Simulation summary

compound & symmetry & expt. & theory & remark & compression modulus [GPa] \\
\hline
Cd$_{3}$PbS$_{4}$ & Cc & - & PET-OMAD-S+D3(BJ) (machine-learned potential) & - & 42 \\
IrCr$_{3}$N & Pm$\bar{3}$m & - & r2SCAN & doubtful & 177 \\
Co4ZnGaN2 & P-6m2 & - & PBEsol & - & 203 \\
Nb$_{5}$Ta$_{4}$ & P$\bar{3}$m1 & - & r2SCAN & - & 189 \\
Pt5Cu & P-62m & - & PBEsol & - & 262 \\
Hf2CoRh & P4/mmm & - & PBEsol & - & 187 \\
NiMoV$_{3}$Ti$_{3}$ & R$\bar{3}$ & - & PBEsol & - & 172 \\
β-FeB & Pnma & bulk modulus 248 GPa (powder, X-ray diffraction in a diamond anvil cell to 24 GPa) & HSE06 & doubtful & 194 \\